DFT results

Task: estimate the HSE06 result for NiIn6 (space group P4/mmm).
Answer: computed energy band gap 0.00 eV

Q: What does RPA@r2SCAN give for BaGaPO (space group P3m1)?
A: The formation energy per atom is -1.71 eV/atom.

Q: What does GFN1-xTB (tight binding) give for silicon carbide (space group Pnnm, No. 58)?
A: The atomic volume is 11.6 Å^3/atom.
In experiments on SiC (R3m), the volume is 10.33 Å³/atom (diffraction).

Q: What does HSE03 give for the Ru-Co-Ni-Al compound RuCoNiAl3 (space group P4mm, No. 99)?
A: The computed energy band gap is 0.00 eV.

Task: estimate the r²SCAN result for the tantalum vanadium nitride Ta4V2N3 (space group C2/m, No. 12).
Answer: avg. distance from Ta to its 3 NNs 2.132 Å and avg. distance from V to its 3 NNs 2.050 Å

Q: What does PBEsol give for gallium monoxide (space group I4/mmm, No. 139)?
A: The formation energy per atom is -1.58 eV/atom.

Q: What does r²SCAN give for the Ni-Cu-Mg compound NiCu3Mg2 (space group P-3m1, No. 164)?
A: The atomic volume is 13.7 Å^3/atom.

Task: estimate the PET-MAD-S 1.6 (machine-learned potential) result for SrB2C2 (space group I4/mcm).
Answer: formation energy per atom -0.44 eV/atom

Q: What does evGW0@r2SCAN give for tetragonal antiperovskite Li2HOCl?
A: The computed energy band gap is 9.04 eV.

Task: estimate the HSE06 result for the magnesium zinc oxide MgZnO2 (space group Pmmn, No. 59) (+1.5% (100) biaxial strain).
Answer: computed Eg (direct) 4.500 eV
As measured, MgZnO2 (alloy, P63mc) has a band gap of 4.5 eV (film).

Q: What does HISS give for the Sr-Er-Ir compound SrErIr4 (space group F-43m, No. 216)?
A: The atomic volume is 18.0 Å^3/atom.

Task: estimate the PBEsol result for the Co-Ni-In compound CoNi3In4 (space group Im-3m, No. 229).
Answer: second-order elastic constant C44 71.38 GPa, maximum site-projected spin moment 0.915 Bohr magnetons, Poisson's ratio from the Hill-averaged bulk and shear moduli 0.364, longitudinal sound velocity vl (polycrystalline) 4.439 km/s, aggregate shear-wave velocity VS 2.054 km/s and ΘD (elastic) 280.1 K

Q: What does PET-OMat-S (machine-learned potential) give for the Nb-Mo compound NbMo6 (space group R-3m, No. 166)?
A: The second-order elastic constant C44 is 118.2 GPa, the Poisson's ratio from the Hill-averaged bulk and shear moduli is 0.313, the longitudinal sound velocity vl (polycrystalline) is 6.155 km/s, the aggregate shear-wave velocity VS is 3.212 km/s and the ΘD (elastic) is 423.6 K.

Task: estimate the r²SCAN result for LiSrSb (space group P4/nmm) (remark: doubtful).
Answer: electron effective mass m* 0.21 m_e

Task: estimate the PBEsol result for HfZr2PtS8 (space group C2/m) (remark: without LO-TO splitting).
Answer: highest-frequency Γ mode without LO–TO splitting 330 cm⁻¹

Q: What does PBEsol give for BaAsH (space group R3m, No. 160)?
A: The compression modulus is 33 GPa.